Calculated properties

We ran r2SCAN meta-GGA on orthorhombic CaMg4Ag2 (Cmmm, no. 65) and found that its average Bader volume of Ca is 16.2 Å3, its average Bader volume of Mg is 14.6 Å3 and its average Bader volume of Ag is 43.7 Å3.
When BaInF5 (Immm) is calculated with r2SCAN meta-GGA, the dNN(In–F) is 2.03 Å and the dNN(Ba–F) is 2.53 Å.
When Nb3SeI4Cl3 (P3m1) is calculated with r2SCAN+rVV10, the Nb 4d electron count per atom (filled states) is 4.1, the Nb 4d-band center vs. VBM (occupied states) is -2.38 eV, the Se 4p electron count per atom (filled states) is 4.2, the Se 4p-band center vs. VBM (occupied states) is -2.77 eV, the I 5p electron count per atom (filled states) is 5.2 and the I 5p-band center vs. VBM (occupied states) is -2.53 eV.
We ran r2SCAN meta-GGA on Ba2PaZrO6 (P4/mmm) and found that its imaginary part of the interband dielectric function at 3 eV is 0.31 and its imaginary part of the interband dielectric function at 5 eV is 0.37.
When C10H19N2O5P (P-1) is calculated with r2SCAN+rVV10 shifted to the HSE06 gap, the E_onset (direct absorption, α = 1/μm) is 6.85 eV, the calculated absorption onset relative to the band gap is 0.06 eV, the E_onset (direct absorption, α = 10/μm) is 6.91 eV, the α_direct at λ = 589 nm is 0.00 per μm and the ideal solar cell efficiency for a 0.5 μm thick absorber with direct absorption only is 0.0 %.
We ran r2SCAN meta-GGA on ScZrRuRh (P4mm) and found that its imaginary part of the interband dielectric function at 0.5 eV is 70, its imaginary part of the interband dielectric function at 0.75 eV is 48, its imaginary part of the interband dielectric function at 1 eV is 41, its imaginary part of the interband dielectric function at 1.25 eV is 35, its imaginary part of the interband dielectric function at 1.5 eV is 27 and its imaginary part of the interband dielectric function at 2 eV is 16.
In the lab, LiGaO2 (Pna21) shows a band gap of 5.6 eV (powder, optical band gap). When α-LiGaO2 is calculated with HSE06 hybrid DFT, the calculated bandgap is 5.92 eV.
We ran r2SCAN meta-GGA on K2AlF5 (P4/mmm) and found that its mean net atomic charge of K from Bader analysis is 0.91 e, its mean net atomic charge of Al from Bader analysis is 2.63 e and its mean net atomic charge of F from Bader analysis is -0.89 e.